KYO2 (R-3m), temperature: 300 | DFT-r2SCAN | lattice thermal conductivity in its best direction at 300 K by the Boltzmann equation in r2SCAN: 10.95 W/(m K) | mean lattice thermal conductivity with one isotope of each element at 300 K by the Boltzmann equation in r2SCAN: 8.91 W/(m K) | share of the heat-carrying phonons' scattering that is by four-phonon collisions at 300 K by the Boltzmann equation in r2SCAN: 9 % | free path beyond which half of the heat is carried at 300 K by the Boltzmann equation in r2SCAN: 18.7 nm
YbAc2S4 (I-42d, No. 122) | DFT-r2SCAN | net moment: 0.00 μB/atom
BaTe3 (Cmcm, No. 63) | r2SCAN+rVV10 | density: 6.01 g/cm³ | energy above competing phases: 204 meV/atom | cohesive energy: 3.29 eV/atom | states at Fermi level: 0.86 per eV per atom
chalcopyrite ZnGeAs2 (I-42d) | DFT-HSE06 | calculated band gap: 1.12 eV; vs experimental value: band gap = 1.15 eV
BeB2 (P6_3/mmc, No. 194) | DFT-r2SCAN | density: 2.62 g/cm³ | cohesive energy: 5.25 eV/atom | states at Fermi level: 0.031 per eV per atom; vs experimental value: BeB2 (phase not stated): density = 2.42 g/cm³ (theoretical density)
Ba2ZnO2Br2 (C2/m, No. 12) | an optimally tuned hybrid (PBE-based, with a spin-orbit correction) | calculated excess of the least direct gap over the band gap, by the optimally tuned hybrid: 0.00 eV
CaMg3GeN4 (Cm, No. 8) | DFT-HSE06 | calculated band gap: 2.36 eV
akimotoite (MgSiO3) | DFT-r2SCAN | electronic permittivity: 3.00 | lowest optical vibration at Γ: 289 cm⁻¹ | highest vibration at Γ, with the longitudinal shift: 949 cm⁻¹; vs experimental value: MgSiO3 (Pbca): electronic permittivity = 2.69 (along b, 60 K, polarised infrared reflectance)
Ba2TiO4 (Cmcm, No. 63) | r2SCAN+rVV10 | energy of formation: -3.35 eV/atom; vs experimental value: Ba2TiO4 (P21/c): formation enthalpy = -2243 kJ/mol
Tl3AgTe2 (P2_1/c, No. 14) | r2SCAN+rVV10 | energy of formation: -0.29 eV/atom; vs experimental value: formation enthalpy = -149.1 kJ/mol (298 K, EMF)
SbTe2 (P-3m1) | r2SCAN+rVV10 | density: 6.57 g/cm³ | energy above competing phases: 64 meV/atom | cohesive energy: 2.64 eV/atom | states at Fermi level: 0.68 per eV per atom
MnAs4 (P2_1/c, No. 14) | r2SCAN+rVV10 | volume: 21.2 Å³/atom